Calculated properties

LaSiBO5 (P31) / the Bethe-Salpeter equation (on r2SCAN's bands) / lowest singlet exciton binding energy from the Bethe–Salpeter equation: 1.200 eV / E(first bright exciton) − E(S1): 307 meV / energy spacing from the lowest singlet exciton (S1) to the first nondark one: 0.000 meV / total oscillator strength of the first bright excitonic transition: 0.17 per nm³ / f_osc (first bright exciton, optimal polarization): 0.2 per nm³ / energy of the lowest singlet exciton relative to the lowest triplet: 8.2 meV
Ca2SiO4 (calcium orthosilicate) (Fddd, orthorhombic) / DFT-r2SCAN / atomic volume: 13 Å3/atom [lab value: Ca2SiO4 (P21/c): volume = 12.24 Å³/atom (diffraction)]
As2BrHg2P (C2/c, monoclinic) / r2SCAN+rVV10 / calculated bandgap: 1.2 eV
BaLaLiO6W (C2/c, monoclinic) / DFT-HSE06 / atomic volume: 13 Å3/atom
Ca2EuO3 (P-3m1, trigonal) / DFT-r2SCAN (remark: the magnetic order is undecided) / magnetic moment per atom: 0.0 μ_B/atom
F6FeKNi (Pmmm, orthorhombic) / r2SCAN+U / density: 3.61 g/cm³ / E_compound − E_competing phases: 30 meV atom⁻¹
CdCsTbTe3 (Cmcm, orthorhombic) / DFT-PBE / formation energy per atom: -1.1 eV atom⁻¹
Fe4Mo7N12 (P1, triclinic) / DFT-r2SCAN (remark: the magnetic order is undecided) / magnetic moment per atom: 0.4 μ_B/atom